DFT results

Cs2O (Pnma, orthorhombic) was studied in r2SCAN+rVV10, where its volume equals 30.4 Å³ per atom. Measurements on Cs2O (R-3m) find a volume of 33.10 Å³/atom (diffraction).
F4VZn (Cmmm, orthorhombic) was studied in r2SCAN+U, where its net magnetic moment equals 0.00 μB per atom.
Mn2O6VW (P1, triclinic) was studied in r2SCAN+U, where its computed band gap equals 0.87 eV.
Within r2SCAN+rVV10 with independent particles and HSE06's gap, where absorption reaches 1 per μm, F3LiPb (P6_3, hexagonal) (gap: HSE06, wavelength: 589, thickness: 500) is found to have a photon energy at which absorption reaches 1 per μm of 6.41 eV.
Within r2SCAN+rVV10, Sr2Sn(Se4)(OH)6·6H2O (P-1, triclinic) is found to have a formation energy of -1.28 eV per atom.
Within r2SCAN meta-GGA, LiAlTe2 (I-42d) is found to have a density of 3.98 g/cm³, an energy above competing phases of -57 meV/atom and a cohesive energy of 3.28 eV/atom.
GdMn2O8Sr3 (Amm2, orthorhombic) was studied in r2SCAN meta-GGA (remark: the magnetic order is undecided), where its largest atomic moment equals 6.87 μB, its magnetisation equals 0.00 T, its size of the spin polarisation at Fermi level equals 100 % and its lead of parallel spins over the best other order equals 0.0 meV per magnetic atom.
Within optB86b-vdW, AsRbSn (P6_3mc, hexagonal) is found to have a formation energy of -0.43 eV per atom.
Within DFT (PBE), GdPt3Si (P4mm, tetragonal) is found to have a net magnetic moment of 0.00 μB per atom.
BaCdTl (Pnma) was studied in r2SCAN meta-GGA, where its volume equals 33.1 Å³ per atom.
CoWO4·H2O (C2/c, monoclinic) was studied in r2SCAN+U, where its density equals 4.98 g/cm³ and its energy above competing phases equals 45 meV/atom.
Within r2SCAN+U fit to orders, Monte Carlo, LiFe5O8 (R3m) (transition: Curie) is found to have a Curie temperature by the fit to orders of 624 K. Measurements on LiFe5O8 (P4332) find a Curie temperature of 903 K.